Computed values

compound  symmetry  system  method  remark  result  lab value
monoclinic HfO2  -  -3% strain along [001], no Poisson relaxation  HSE06@PBE  -  calculated E_gap 6.13 eV  unstrained HfO2 (P21/c): band gap = 5.9 eV
Ni2B2O5  P-1, no. 2  -  PBE+U  -  unit cell dimension a 3.120 Å; b-axis lattice constant 6.248 Å; unit cell dimension c 9.180 Å  -
ordered Sc0.5In0.5N  C2/m, no. 12  +2.25% biaxial strain parallel to (001), zero out-of-plane strain  DFT-LDA  -  mean biaxial stress (tension positive) 10.37 GPa  -
Zn3S2Se  I-4m2, no. 119  -1.5% biaxial strain parallel to (001)  HSE06@PBE  -  calculated E_gap 2.86 eV  -
MnFeTe2  -  2D sheet, -1% in-plane uniaxial strain perpendicular to the shortest lattice vector  DFT (PBE)  -  work function Φ 4.33 eV  -
Ta2WMoSi8  Cmm2, no. 35  -  r2SCAN meta-GGA  -  mean atomic volume 14.0 A^3/atom  -
SiSn  R-3m  -  PET-OMat-S (machine-learned potential)  without LO-TO splitting  highest-frequency Γ mode without LO–TO splitting 435 cm^-1  -
HfSnS4  R-3m, no. 166  -  DFT (PBE)  -  mass per unit volume 5.304 g/cm³; mean nearest-neighbour (NN) spacing 2.661 Å; unit cell dimension a 4.451 Å; unit cell dimension c 23.29 Å; S-site bond length averaged over the 10 nearest neighbours 3.074 Å  -